DFT results

Q: What does HSE06 give for Bi substituting for Sr (BiSr) (6-fold site) in tristrontium silicate (Sr3SiO5) in P4/ncc, No. 130 (sublattice concentration 1/12)?
A: The calculated maximum bandgap in the neighbourhood of the Fermi energy is 2.342 eV, the calculated energy gap between occupied and unoccupied states is 1.751 eV, the total magnetic moment per cell is 1 μ_B and the highest spin magnetic moment among all atomic sites is 0.215 μ_B.

Q: What does r2SCAN+rVV10 give for In substituting for S (InS) (site 1 of 3) in titanium trisulfide (TiS3) in P2_1/m, No. 11 (sublattice concentration 1/24)?
A: The calculated maximum bandgap in the neighbourhood of the Fermi energy is 0.463 eV and the calculated energy gap between occupied and unoccupied states is 0.000 eV.
Experimentally, TiS3 (P21/m) has an optical gap of 1.07 eV (at an unstated temperature, from the photocurrent's spectrum, on interconnected ribbons).

Q: What does HSE06+D3(BJ) give for a neutral Se vacancy defect (VSe) (site 5 of 5) in Ga8TeSe5S2 in P3m1, No. 156 (48-atom host supercell)?
A: The calculated maximum bandgap in the neighbourhood of the Fermi energy is 0.523 eV and the calculated energy gap between occupied and unoccupied states is 0.523 eV.

Task: estimate the r2SCAN+rVV10 result for F substituting for O (FO) (3-fold site) in beta-cobalt sulfate (sublattice concentration 1/32) (remark: not the ground state).
Answer: calculated maximum bandgap in the neighbourhood of the Fermi energy 1.380 eV and calculated energy gap between occupied and unoccupied states 0.000 eV